formula, symmetry, case, observed, method, remark, highest-frequency Γ mode without LO–TO splitting [cm^-1]
Zr3S2Se4, R3, at a pressure of 1 GPa, -, r2SCAN+D3(BJ), without LO-TO splitting, 310
Ba2GaNbO6, Fm-3m, +3% equibiaxial strain in (111), -, r2SCAN+D3(BJ)-ATM, without LO-TO splitting, 727
strontium molybdate, R-3m, -, "SrMoO4 (I41/a): highest zone-centre phonon = 887 cm⁻¹ (powder, Raman)", PBEsol+U, without LO-TO splitting, 788
BeAg2TiSe4, I-4, at a pressure of 3 GPa, -, r2SCAN, without LO-TO splitting, 474
Sc2PBi, P63/mmc, +0.5% equibiaxial strain in (11-20), -, PET-OMAD-S (machine-learned potential), without LO-TO splitting, 334
lead tetroxide, Pbam, -1.5% equibiaxial strain in (100), "unstrained Pb3O4 (minium, P42/mbc): highest zone-centre phonon = 548 cm⁻¹ (powder, 295 K, micro-Raman)", PBEsol, without LO-TO splitting, 505
Rb2PoCl6, I4/m, -, -, SG4, without LO-TO splitting, 281
Cu2Bi2O2SSe, P4mm, -, -, MACE-MPA-0+D3(BJ) (machine-learned potential), without LO-TO splitting, 416
AlB2-type titanium diboride, -, uniaxial strain ∥ [11-20]: -0.75%, -, r2SCAN, without LO-TO splitting, 917
ordered K0.5Na0.5AuSe, Amm2, -, -, PBEsol, without LO-TO splitting, 237
In4PAsSb2, P-42m, -, -, PET-OMAD-S (machine-learned potential), without LO-TO splitting, 280
CdSnSe, P3m1, -, -, HSE06, without LO-TO splitting, 139
CsTaTeO6, P312, -, -, r2SCAN, without LO-TO splitting, 740
CaTl2Br4, C2/m, -, -, PBEsol, without LO-TO splitting, 200
ordered GaP0.5As0.25Sb0.25, P3m1, -, -, PBEsol, without LO-TO splitting, 354
ZnGa2Se4, P-42m, -, "ZnGa2Se4 (alloy, I-42m): highest zone-centre phonon = 265.3 cm⁻¹ (Raman)", MACE-MPA-0 (machine-learned potential), without LO-TO splitting, 236